Computed values

Within r²SCAN+D3(BJ), neutral O at an interstitial site in rhombohedral Sr₄CaAl₉ (R3̄m, rhombohedral) (28-atom supercell, elemental reference states) is found to have an E_form of -4.7 eV.
Within evGW@r²SCAN, a neutral Si-on-Mn antisite (site 2 of 2) in Na2MnSiSe4 (P-4) (32-atom cell) is found to have a calculated widest gap in the density of states around EF of 2.889 eV and a calculated gap between the highest occupied and lowest unoccupied levels of 2.889 eV.
Within mBEEF, the (100) face of tetragonal Pt₄In (I4/m, tetragonal) (12.5 Å thick) is found to have a calculated energy gap of 0.0 eV.
Cd on the Al site in tetragonal Cu₂ZnAlSe₄ (I4̄2m, tetragonal) (site fraction 1/4) was studied in r2SCAN meta-GGA, where its lattice parameter a equals 5.535 Å, its unit-cell parameter c equals 11.43 Å, its ⟨dNN⟩ (dopant site, 4-fold coordination) equals 2.601 Å and its ΔV/V (per-atom volumes) equals 1.403 %.
Ga on the Zn site in tetragonal Ba₂CuZnO₄ (P4/mmm, tetragonal) (site fraction 1/4) was studied in DFT (PBEsol), where its electronic DOS in a window of about ±0.4 eV centered on the Fermi energy equals 0.208 states/eV per atom.
Within mBEEF, the (112̄0) face of rhombohedral RbLi₂InCl₆ (R3̄, rhombohedral) (12.7 Å thick) is found to have an ionisation energy of 7.9 eV.
Within r2SCAN meta-GGA, a neutral Mo vacancy (next to 4 Al, 9 Mo and 1 Ti) in TiMo5Al2 (R-3m) (32-atom cell, from the pure elements) (remark: doubtful) is found to have an E_form of 0.5 eV.
The (112̄0) face of trigonal ordered In₀.₂₅Al₀.₇₅P₀.₂₅As₀.₇₅ (P3m1, trigonal) (6.1 Å thick) was studied in HISS, where its EA equals 4.2 eV.
Ga on the In site in orthorhombic Zr₃InC (Cmcm, orthorhombic) (site fraction 1/6) was studied in WC (remark: doubtful: it includes the strain energy of another functional's geometry), where its substitution energy E_sub equals -0.4 eV.
Within r2SCAN meta-GGA, Rb on the Sr site in rhombohedral SrIn₂SnO₆ (R3, rhombohedral) (site fraction 1/4) is found to have a lattice parameter a of 5.623 Å, a unit-cell parameter c of 15.00 Å, a ⟨dNN⟩ (dopant site, 6-fold coordination) of 2.742 Å and a ΔV/V (per-atom volumes) of 0.818 %.
Within HISS, a (110) slab of Pt₄Pd₅Zn₄ (with a thickness of about 14 Å, orientation given in the ordered crystal's own axes) is found to have a calculated energy gap of 0.0 eV.
Within WC, the (001) face of monoclinic WTiO₄ (P2₁, monoclinic) (10.1 Å thick) (remark: doubtful: it includes the strain energy of another functional's geometry) is found to have a surface formation energy of 1.9 J/m2.
Within r²SCAN+SOC, a neutral Pt-on-Si antisite in CaPt2ZnSi (P4/nmm) (30-atom cell, from the pure elements) (remark: doubtful: it includes the strain energy of another functional's geometry) is found to have an E_form of 1.3 eV.
Within SevenNet-0 (machine-learned potential), hexagonal Mg₃Y₃PdCu₂ (P6̄2m, hexagonal) is found to have an incompressibility of 60 GPa.
A neutral Si self-interstitial in tetragonal Pt₇ZnSi₂ (I4/mmm, tetragonal) (30-atom supercell, elemental reference states) was studied in HSE06 hybrid DFT (remark: doubtful: it includes the strain energy of another functional's geometry), where its E_form equals 0.3 eV.
Within DFT (PBEsol), Pb substituting for W in scheelite-type BaWO4 (I41/a) (25% Pb) is found to have a lattice parameter a of 5.671 Å, a unit-cell parameter c of 12.30 Å, a ⟨dNN⟩ (dopant site, 4-fold coordination) of 2.082 Å and a ΔV/V (per-atom volumes) of 0.258 %.
Within PET-OMat-S (machine-learned potential), a neutral vanadium antisite on the Ni site (10-fold site) in tetragonal VNi₅In (P4/mmm, tetragonal) (28-atom supercell, elemental reference states) is found to have an E_form of 0.9 eV.
A neutral vacancy on the C sublattice (site 3 of 3) in monoclinic Hf₆Zr₂C₃N₅ (Cm, monoclinic) (48-atom supercell, elemental reference states) was studied in HSE06 hybrid DFT (remark: doubtful: it includes the strain energy of another functional's geometry), where its E_form equals 1.8 eV.
Within DFT-LDA, monoclinic SrS₆ (C2/c, monoclinic) is found to have an enthalpy of formation of -0.7 eV per atom.
Within r2SCAN meta-GGA, a neutral vacancy on the Sc sublattice in tetragonal ScCo₂In (P4/mmm, tetragonal) (calculated in a cell of 32 atoms) is found to have an average outward movement of the atoms coordinating the defect site of -0.030 Å and a largest displacement magnitude among host-lattice atoms of 0.083 Å.
Within r²SCAN+rVV10, an atomically thin sheet of monoclinic ZrPt₂S₂Se₄ (Cm, monoclinic) (layer number N = 1) (remark: doubtful) is found to have an ionisation energy of 5.9 eV.
La on the Sr site in orthorhombic CsSrCO₃F (Amm2, orthorhombic) (site fraction 1/4) was studied in r2SCAN meta-GGA, where its substitution energy E_sub equals 1.8 eV.
Within DFT (PBEsol), neutral H at an interstitial site in tetragonal CuInGa₄Se₈ (P4̄2m, tetragonal) (28-atom supercell, elemental reference states) is found to have an E_form of 1.1 eV.
Ge substituting for Si in WSi (P4/nmm) (1 in 16) was studied in PET-OMAD-S (machine-learned potential), where its substitution energy E_sub equals 0.8 eV.
The (001) surface of HfZrCoAs (P21/m) (14.0 Å film) was studied in DFT (PBEsol), where its work function equals 2.8 eV.
The (100) face of tetragonal AgHg₂BSe₄ (I4̄, tetragonal) (14.4 Å thick) was studied in DFT-LDA, where its ionisation energy equals 5.5 eV.
The (100) face of tetragonal Sc₃SnO (P4/mbm, tetragonal) (6.2 Å thick) was studied in DFT (PBEsol) (remark: doubtful: this method may have relaxed the cell to another structure than the given one), where its surface formation energy equals 1.4 J/m2.
Within DFT (PBEsol), the (10-10) surface of Ca3PdGa3Ge2 (P-62m) (17.9 Å film) is found to have a calculated energy gap of 0.0 eV.
Within SG4, the (112̄0) face of hexagonal Mg₄IrPtAl₂ (P6̄m2, hexagonal) (6.5 Å thick) is found to have a work function of 4.0 eV.
BaSr5O6 (C2/m) was studied in DFT (PBEsol), where its cell volume per atom equals 17 Å3/atom.
When Ba2YNbO6 (Fm-3m) is measured, the volume is 14.99 Å³/atom (diffraction). Within MACE-MPA-0 (machine-learned potential), cubic double perovskite Ba₂YNbO₆ is found to have a cell volume per atom of 16 Å3/atom.
Within PBEsol+DMFT, Ti on the Ta site in rhombohedral Ta₂Mn₃Ge (R3̄m, rhombohedral) (site fraction 1/8) is found to have a largest persistent d-electron local moment in the paramagnet of 1.188 μB and a maximum instantaneous local moment of a d shell of 2.304 μB.